Calculated properties

fluorite-type barium chloride, uniaxial strain ∥ [001]: +1.5%; PBE+D3(BJ); CBM effective mass 0.36 mₑ
KGaF4 (potassium tetrafluorogallate) (I-4m2); PET-MAD-S 1.6 (machine-learned potential); V/N 15.7 Å3/atom; vs experiment: KGaF4 (Pnma): volume 14.56 Å³/atom (diffraction)
Li5CdAg6Sn4 (Fmm2), uniaxial strain ∥ [001]: -1%; DFT-PBE; V/N 18.8 Å3/atom
CdCl2 (cadmium chloride) (R-3m); PBE+D3(BJ); lowest ω_opt(Γ) (< 0 if imaginary) 124.9 1/cm; mean high-frequency relative permittivity 3.461; mean long-wavelength refractive index 1.860; vs experiment: refractive index 1.85 (at 589 nm, middle principal value)